Simulation summary

Task: estimate the DFT-PBE result for monoclinic ordered Ge0.25Si0.75O2 in C2, No. 5 ((001) plane strained biaxially by -0.75%).
Answer: a 7.152 angstrom, b 7.149 angstrom, lattice parameter c 7.103 angstrom, density 2.605 g/cc, mean distance to the closest neighbouring atom 1.639 angstrom and min. Ge–1NN distance 1.753 angstrom

Task: estimate the DFT-PBEsol result for monoclinic ordered Zr1.5Ti0.5N in Pm, No. 6 ((010) plane strained biaxially by +1.2%).
Answer: a 5.341 angstrom, b 3.192 angstrom, lattice parameter c 10.61 angstrom, density 6.419 g/cc, mean distance to the closest neighbouring atom 2.186 angstrom and min. Ti–1NN distance 2.090 angstrom

Task: estimate the DFT-PBEsol result for Ru2HgSi in P4/mmm (-2.4% uniaxial strain along [110]).
Answer: a 2.902 angstrom, lattice parameter c 6.850 angstrom, density 12.41 g/cc, mean distance to the closest neighbouring atom 2.550 angstrom, min. Si–1NN distance 2.439 angstrom and longest Si–neighbour distance in the first coordination sphere 2.495 angstrom

Task: estimate the DFT-PBEsol result for ScPb2NbO6 in Pmm2.
Answer: a 4.002 angstrom, b 8.059 angstrom, lattice parameter c 4.232 angstrom, density 7.886 g/cc, mean distance to the closest neighbouring atom 2.038 angstrom and min. O–1NN distance 1.825 angstrom

Measurements on BiAlO3 (perovskite, R3c) at ambient pressure find a density of 8.201 g/cm³ (from unit-cell volume).
Q: What does DFT-PBE give for orthorhombic BiAlO3 in Pmm2, No. 25 (at 6 GPa)?
A: The a is 2.983 angstrom, the b is 3.886 angstrom, the lattice parameter c is 5.149 angstrom, the density is 7.902 g/cc, the mean distance to the closest neighbouring atom is 1.992 angstrom and the min. O–1NN distance is 1.896 angstrom.

Task: estimate the PBE+D3(BJ) result for monoclinic ordered W0.75Mo0.25Se0.5Te1.5 in Pm, No. 6 ((001) plane strained biaxially by +0.5%).
Answer: a 6.276 angstrom, b 3.423 angstrom, lattice parameter c 13.20 angstrom, density 9.202 g/cc, mean distance to the closest neighbouring atom 2.647 angstrom and min. Te–1NN distance 2.686 angstrom

Q: What does DFT-PBE give for tetragonal MnFePt6 in P4/mmm, No. 123 ((001) plane strained biaxially by +3%)?
A: The a is 4.033 angstrom, the lattice parameter c is 7.573 angstrom, the density is 17.27 g/cc, the mean distance to the closest neighbouring atom is 2.757 angstrom, the min. Pt–1NN distance is 2.748 angstrom and the longest Pt–neighbour distance in the first coordination sphere is 2.852 angstrom.

Task: estimate the DFT-PBE result for orthorhombic SrCaNi5Zn5 in Cmm2, No. 35 (uniaxial strain ε = -1.5% along [100]).
Answer: a 5.240 angstrom, b 9.107 angstrom, lattice parameter c 7.999 angstrom, density 6.509 g/cc, mean distance to the closest neighbouring atom 2.581 angstrom and min. Zn–1NN distance 2.483 angstrom

Q: What does DFT-PBE give for tetragonal CoPd2Ni in P4/mmm, No. 123?
A: The a is 3.822 angstrom, the lattice parameter c is 3.635 angstrom, the density is 10.33 g/cc, the mean distance to the closest neighbouring atom is 2.637 angstrom, the min. Co–1NN distance is 2.637 angstrom and the longest Co–neighbour distance in the first coordination sphere is 2.703 angstrom.

Task: estimate the DFT-PBE result for rhombohedral BaLa2TiO6 in R32, No. 155 (at 2 GPa).
Answer: a 6.174 angstrom, lattice parameter c 16.06 angstrom, density 5.253 g/cc, mean distance to the closest neighbouring atom 2.106 angstrom and change in cell volume -3.000 %

Task: estimate the DFT-PBEsol result for tetragonal LaAgOSe in I4_1md, No. 109 (at 4 GPa).
Answer: a 4.625 angstrom, lattice parameter c 13.95 angstrom, density 7.610 g/cc, mean distance to the closest neighbouring atom 2.349 angstrom, min. La–1NN distance 2.296 angstrom and longest La–neighbour distance in the first coordination sphere 2.296 angstrom

Q: What does DFT-PBEsol give for orthorhombic ordered W0.5Mo0.5 in Pmm2, No. 25 (uniaxial strain ε = -2.4% along [010])?
A: The a is 4.490 angstrom, the b is 4.339 angstrom, the lattice parameter c is 6.315 angstrom, the density is 15.10 g/cc, the mean distance to the closest neighbouring atom is 2.682 angstrom and the min. W–1NN distance is 2.680 angstrom.

Task: estimate the DFT (LDA) result for Hg3ZnTe4 in P-4m2 (-1.2% biaxial strain in the (001) plane).
Answer: a 4.424 angstrom, lattice parameter c 12.93 angstrom, density 7.726 g/cc, mean distance to the closest neighbouring atom 2.721 angstrom, min. Zn–1NN distance 2.626 angstrom and longest Zn–neighbour distance in the first coordination sphere 2.626 angstrom

Task: estimate the DFT-PBEsol result for L10 NiPt (ferromagnetic (001) sheets with alternating magnetization).
Answer: a 2.680 angstrom, lattice parameter c 3.546 angstrom, density 16.54 g/cc and mean distance to the closest neighbouring atom 2.595 angstrom

Experimentally, K2Au4CdS4 (Ibam) has a = 6.973, b = 10.568, c = 14.69 Å (diffraction, on the paper's own axes).
Q: What does DFT-PBE give for orthorhombic K2Au4CdS4 in Ibam, No. 72 ((010) plane strained biaxially by +1%)?
A: The a is 7.158 angstrom, the b is 10.74 angstrom, the lattice parameter c is 14.98 angstrom, the density is 6.379 g/cc, the mean distance to the closest neighbouring atom is 2.537 angstrom and the min. S–1NN distance is 2.328 angstrom.

Experiment gives CoSi2 (Fm-3m) a = 5.376 Å (fluorite type) and a density of 4.95 g/cm³ (cubic).
Task: estimate the DFT-r2SCAN result for fluorite-type CoSi2.
Answer: a 5.313 angstrom, density 5.097 g/cc, mean distance to the closest neighbouring atom 2.301 angstrom, min. Co–1NN distance 2.301 angstrom and longest Co–neighbour distance in the first coordination sphere 2.301 angstrom

Task: estimate the DFT-PBEsol result for tetragonal Ba3HfTi2O9 in P4/mmm, No. 123 (at 3 GPa).
Answer: a 4.034 angstrom, lattice parameter c 12.01 angstrom, density 7.053 g/cc, mean distance to the closest neighbouring atom 2.151 angstrom, min. O–1NN distance 1.942 angstrom and longest O–neighbour distance in the first coordination sphere 2.100 angstrom

Q: What does DFT-PBEsol give for trigonal WSiC2 in P3m1, No. 156?
A: The a is 3.098 angstrom, the lattice parameter c is 22.03 angstrom, the density is 8.559 g/cc, the mean distance to the closest neighbouring atom is 1.940 angstrom, the min. C–1NN distance is 1.888 angstrom and the longest C–neighbour distance in the first coordination sphere is 2.093 angstrom.

Q: What does DFT-r2SCAN give for monoclinic CoNiAu2Sn4 in C2/m, No. 12 ((001) plane strained biaxially by -1.5%)?
A: The a is 12.55 angstrom, the b is 4.059 angstrom, the lattice parameter c is 7.215 angstrom, the density is 10.67 g/cc, the mean distance to the closest neighbouring atom is 2.595 angstrom and the min. Co–1NN distance is 2.584 angstrom.

Measurements on TaC (Fm-3m) find a = 4.45 Å and a density of 14.53 g/cm³ (NaCl type, theoretical (from lattice)).
Q: What does DFT-PBE give for B1 TaC?
A: The a is 4.479 angstrom, the density is 14.27 g/cc and the mean distance to the closest neighbouring atom is 2.239 angstrom.

Task: estimate the DFT-PBE result for monoclinic MoGeSi in P2_1/m, No. 11 (uniaxial strain ε = +1% along [100]).
Answer: a 6.302 angstrom, b 3.400 angstrom, lattice parameter c 8.531 angstrom, density 7.146 g/cc, mean distance to the closest neighbouring atom 2.557 angstrom and min. Ge–1NN distance 2.525 angstrom

Q: What does PBE+D3(BJ) give for hexagonal MoSSe in P-6m2, No. 187 ((0001) plane strained biaxially by -0.75%)?
A: The a is 3.185 angstrom, the lattice parameter c is 12.42 angstrom, the density is 6.299 g/cc, the mean distance to the closest neighbouring atom is 2.459 angstrom, the min. S–1NN distance is 2.408 angstrom and the longest S–neighbour distance in the first coordination sphere is 2.408 angstrom.

Task: estimate the DFT-PBEsol result for LuYO3 in P3m1.
Answer: a 3.583 angstrom, lattice parameter c 5.716 angstrom, density 8.148 g/cc, mean distance to the closest neighbouring atom 2.223 angstrom and min. Lu–1NN distance 2.133 angstrom

Task: estimate the DFT-PBEsol result for orthorhombic K4Ag2AsBi in Amm2, No. 38 ((001) plane strained biaxially by -1.5%).
Answer: a 6.045 angstrom, b 10.13 angstrom, lattice parameter c 8.180 angstrom, density 4.348 g/cc, mean distance to the closest neighbouring atom 2.991 angstrom and min. Ag–1NN distance 2.528 angstrom

Q: What does DFT-PBEsol give for ScNbNi2 in Pm (+2.4% uniaxial strain along [100])?
A: The a is 3.062 angstrom, the b is 4.051 angstrom, the lattice parameter c is 5.025 angstrom, the density is 7.135 g/cc, the mean distance to the closest neighbouring atom is 2.580 angstrom and the min. Sc–1NN distance is 2.583 angstrom.

Task: estimate the DFT-r2SCAN result for a 2D form of GaTeCl.
Answer: a 4.116 angstrom, b 5.874 angstrom, mean distance to the closest neighbouring atom 2.328 angstrom and z_max − z_min of the atomic positions 5.254 angstrom

Task: estimate the DFT-PBEsol result for InAsO4 in P3121 (+2.4% biaxial strain in the (0001) plane).
Answer: a 5.177 angstrom, lattice parameter c 12.04 angstrom, density 4.524 g/cc, mean distance to the closest neighbouring atom 1.773 angstrom, min. O–1NN distance 1.720 angstrom and longest O–neighbour distance in the first coordination sphere 1.720 angstrom

Experiment gives unstrained Ta5Ge3 (α, tetragonal, I4/mcm) a = 6.6, c = 12.01 Å.
Q: What does DFT-PBE give for tetragonal Ta5Ge3 in I4/mcm, No. 140 (uniaxial strain ε = -1% along [110])?
A: The a is 6.641 angstrom, the lattice parameter c is 12.14 angstrom, the density is 13.93 g/cc, the mean distance to the closest neighbouring atom is 2.642 angstrom, the min. Ge–1NN distance is 2.555 angstrom and the longest Ge–neighbour distance in the first coordination sphere is 3.035 angstrom.

Task: estimate the DFT-PBE result for orthorhombic VRuO4 in Cmmm, No. 65 (uniaxial strain ε = -2.4% along [001]).
Answer: a 6.621 angstrom, b 6.724 angstrom, lattice parameter c 2.732 angstrom, density 5.898 g/cc, mean distance to the closest neighbouring atom 1.920 angstrom and min. V–1NN distance 1.904 angstrom

Task: estimate the DFT-PBEsol result for tetragonal ordered Sn0.5Ge0.25Si0.25 in P-4m2, No. 115.
Answer: a 4.285 angstrom, lattice parameter c 6.042 angstrom, density 5.062 g/cc, mean distance to the closest neighbouring atom 2.614 angstrom, min. Sn–1NN distance 2.606 angstrom and longest Sn–neighbour distance in the first coordination sphere 2.637 angstrom

Task: estimate the DFT-PBEsol result for tetragonal Pb4SnSe5 in I4/mmm, No. 139.
Answer: a 4.293 angstrom, lattice parameter c 30.36 angstrom, density 7.968 g/cc, mean distance to the closest neighbouring atom 3.015 angstrom, min. Se–1NN distance 2.973 angstrom and longest Se–neighbour distance in the first coordination sphere 3.082 angstrom

Task: estimate the PBE+D3(BJ) result for hexagonal ordered W0.5Mo0.5Te2 in P-6m2, No. 187.
Answer: a 3.497 angstrom, lattice parameter c 13.71 angstrom, density 9.036 g/cc and mean distance to the closest neighbouring atom 2.720 angstrom